Calculated properties

1. TlGa3O6 in Cm: HSE06 cell volume per atom 11.8 A^3/atom
2. O3 Sb1 Y1 in P2_1/c: r²SCAN+rVV10 cell volume per atom 16.2 A^3/atom
3. B2 Dy1 O6 Sc1 in C2: r2SCAN cell volume per atom 11.2 A^3/atom
4. Li2SnGeS4 in Cm: PBEsol cell volume per atom 20.4 A^3/atom
5. Mg3 P8 Si6 in P4_332: r²SCAN+rVV10 cell volume per atom 20.9 A^3/atom
6. Ge1 Th1 in Cmcm: r2SCAN cell volume per atom 26.1 A^3/atom; vs experiment: Ge1 Th1 (Fm-3m): volume 27.63 Å³/atom (diffraction)
7. strontium orthogermanate in I4/mmm: HSE06 cell volume per atom 12.9 A^3/atom
8. Ni1 S2 Th1 in P3m1: r2SCAN cell volume per atom 20.5 A^3/atom
9. K2 Mo1 N4 Zr1 in I-4: r2SCAN cell volume per atom 18.5 A^3/atom
10. Ca2NbO3N in Pca21: r²SCAN+rVV10 cell volume per atom 13.4 A^3/atom
11. Pd2 Rb1 Se3 in R-3m: optB86b-vdW cell volume per atom 26.2 A^3/atom
12. hafnium trisulfide in P2_1/m: r2SCAN cell volume per atom 21.2 A^3/atom
13. lithium zinc vanadate in R3: r2SCAN cell volume per atom 12.9 A^3/atom
14. α-titanium(III) oxide: r²SCAN+rVV10 cell volume per atom 10.2 A^3/atom; vs experiment: volume 10.53 Å³/atom (diffraction)
15. C1 Nb2 Ti1 in I4/mmm: PBE cell volume per atom 14.9 A^3/atom
16. Ag1 F2 Na1 in R-3m: r2SCAN cell volume per atom 15.0 A^3/atom